{"compound": "BaGaBO3F2", "space_group": "#176", "method": "DFT-PBEsol", "V/N [Å³/atom]": 12.2, "expt.": "volume 12.54 Å³/atom (diffraction)"}
{"compound": "Ir4Ga3Zn intermetallic", "space_group": "#123", "method": "DFT-HSE06", "V/N [Å³/atom]": 13.7}
{"compound": "Pd4AuCuSn2 intermetallic", "space_group": "#38", "method": "SOGGA", "V/N [Å³/atom]": 15.6}
{"compound": "magnesium lead tin sulfide (MgPb3SnS5)", "space_group": "#160", "method": "B3LYP", "V/N [Å³/atom]": 25.7}
{"compound": "Ba2MgCu intermetallic", "space_group": "#160", "method": "SCAN", "V/N [Å³/atom]": 41.5}
{"compound": "samarium rhodium carbide (SmRh3C)", "space_group": "#221", "method": "PBEsol+U", "V/N [Å³/atom]": 14.4}
{"compound": "RuCuP", "space_group": "F-43m", "method": "optB88-vdW", "V/N [Å³/atom]": 14.0}
{"compound": "HfGaZn intermetallic", "space_group": "#74", "method": "HISS", "V/N [Å³/atom]": 16.4}
{"compound": "MgCuPdAu intermetallic", "space_group": "#47", "method": "DFT (LDA)", "V/N [Å³/atom]": 14.3}
{"compound": "SrIr3Ga2", "space_group": "P6/mmm", "method": "DFT-r2SCAN", "V/N [Å³/atom]": 17.7}
{"compound": "TaNbVW", "space_group": "F-43m", "method": "DFT (LDA)", "V/N [Å³/atom]": 15.5}
{"compound": "Be3Hg3S4Se2", "space_group": "#156", "method": "PET-OMAD-S+D3(BJ) (machine-learned potential)", "V/N [Å³/atom]": 19.4}
{"compound": "AgAuGa2Se4", "space_group": "I-4", "method": "PET-OMAD-S (machine-learned potential)", "V/N [Å³/atom]": 24.2}
{"compound": "CoPt4Zn intermetallic", "space_group": "#123", "method": "DFT-HSE06", "V/N [Å³/atom]": 14.5}
{"compound": "cobalt indium antimonide (CoInSb)", "space_group": "#216", "method": "DFT-PBEsol", "V/N [Å³/atom]": 19.0}
{"compound": "cesium rubidium tin oxide (CsRbSn2O3)", "space_group": "#166", "method": "DFT-r2SCAN", "V/N [Å³/atom]": 25.1}
{"compound": "NaSrAt3", "space_group": "P63/mmc", "system": "at 3 GPa", "method": "r²SCAN+D3(BJ)-ATM", "V/N [Å³/atom]": 43.3}
{"compound": "RbIrS2", "space_group": "R3m", "method": "DFT-r2SCAN", "V/N [Å³/atom]": 21.2}
{"compound": "D022 TaNi3", "method": "EAM (force field)", "V/N [Å³/atom]": 11.9, "expt.": "volume 12.26 Å³/atom (diffraction)"}
{"compound": "scandium gallium nitride (ScGaN2)", "space_group": "#10", "system": "biaxially strained by +1.2% in the (100) plane", "method": "DFT-PBEsol", "V/N [Å³/atom]": 10.5}
{"compound": "HgCd2SSe2", "space_group": "#8", "method": "PET-OMat-S (machine-learned potential)", "V/N [Å³/atom]": 28.9}
{"compound": "sodium gallium telluride (NaGaTe2)", "space_group": "#164", "method": "PET-OMat-S (machine-learned potential)", "V/N [Å³/atom]": 28.5}
{"compound": "indium gallium antimonide (InGa3Sb4)", "space_group": "#121", "method": "mBEEF", "V/N [Å³/atom]": 30.4}
{"compound": "V2Nb2MoWP6", "space_group": "#146", "method": "MACE-MPA-0 (machine-learned potential)", "V/N [Å³/atom]": 14.4}
{"compound": "cesium sodium osmium oxide (CsNaOsO4)", "space_group": "#82", "method": "SCAN+rVV10", "V/N [Å³/atom]": 22.6}
{"compound": "CaZn2GeSi", "space_group": "#119", "method": "GAM", "V/N [Å³/atom]": 18.9}
{"compound": "PdPtZn10", "space_group": "C2/m", "method": "PET-OMAD-S (machine-learned potential)", "V/N [Å³/atom]": 13.8}
{"compound": "LuScTa2O8", "space_group": "P2", "method": "PET-OMAD-S (machine-learned potential)", "V/N [Å³/atom]": 12.0}
{"compound": "Ca4Cd intermetallic", "space_group": "#2", "method": "DFT-PBEsol", "V/N [Å³/atom]": 35.2}
{"compound": "gallium aluminum phosphide (GaAl4P5)", "space_group": "#119", "method": "GFN1-xTB (tight binding)", "V/N [Å³/atom]": 21.6}
{"compound": "sodium selenide (Na2Se)", "space_group": "#43", "method": "DFT-r2SCAN", "V/N [Å³/atom]": 25.1, "expt.": "Na2Se (Fm-3m): volume 26.31 Å³/atom (diffraction)"}
{"compound": "potassium lutetium niobium oxide (KLu2NbO6)", "space_group": "#146", "method": "OFR2", "V/N [Å³/atom]": 13.9}